Simulation summary

## Cu₂MnSiS₃Se (Cm), at 7.5 GPa
WC results
largest spin moment on one atom: 4.021 μB

## Na₂AlNiO₄ (P2/m), at 6 GPa
r2SCAN results
remark: not the ground state
net moment: 0.00 μB/atom

## Cr₃Ni₂ (P4/mmm)
MEAM (force field) results
elastic constant C44: 144.2 GPa
Poisson's ratio (Hill average): 0.288
longitudinal speed of sound in a polycrystal: 6.386 km/s
transverse speed of sound in a polycrystal: 3.484 km/s
elastic Debye temperature: 512.7 K

## Mo₃Se₄Te₂ (P3m1), at 3 GPa
optB86b-vdW results
calculated smallest direct gap: 0.937 eV

## GePtS₃Se (Pm)
LDA results
calculated band gap: 0.78 eV

## La₂Cd₂Ge (Cmcm), +1.5% uniaxial strain along [100]
vdW-DF2 results
density of states within about 0.2 eV of the Fermi level: 0.940 states/eV per atom

## GaAl₃P₂Sb₂ (Amm2)
HSE06 results
longest distance from P to its first shell of neighbours: 2.437 Å

## Ba₄Ta₂O₉ (P6₃/m), at 8 GPa
LDA results
mean electron mass: 0.94 m_e

## La2Zn17 (R-3m)
PET-OMat-S (machine-learned potential) results
volume: 16.9 Å³/atom
experiment: volume 16.89 Å³/atom (diffraction)

## VMo₃S₇Se (Cm), on the lattice of TaMo3S7Se
HSE06+D3(BJ) results
density of states within about 0.4 eV of the Fermi level: 0.185 states/eV per atom

## BaAs₂H₈ (C2/m)
PET-MAD-S 1.6+D3(BJ) (machine-learned potential) results
remark: doubtful: it relaxed to a cell whose proportions differ from the given one's by over 8%; without LO-TO splitting
top optical phonon: 2191 cm-1

## Ti₃TaCo₄Ga₄ (Pmm2)
PBEsol results
density of states within about 0.4 eV of the Fermi level: 1.024 states/eV per atom
spin polarisation near the Fermi level: -8.48 %
largest spin moment on one atom: 0.813 μB

## BaLaMn₂S₅ (P4/mmm), +0.75% biaxial strain in the (001) plane
r2SCAN results
net moment: 1.00 μB/atom

## LaNi₂S₄ (I4₁/a), spins ferromagnetic
HSE06 results
calculated band gap: 0.00 eV

## Ag₃AsS₃Te (R3m)
MACE-MPA-0 (machine-learned potential) results
energy of formation: 0.05 eV/atom

## Pt₁₀CuNi (P2/m)
PBEsol+DMFT results
largest lasting moment of a d shell in the paramagnet: 0.544 μB
largest instantaneous moment of a d shell: 1.058 μB
mass enhancement of the quasiparticles: 1.277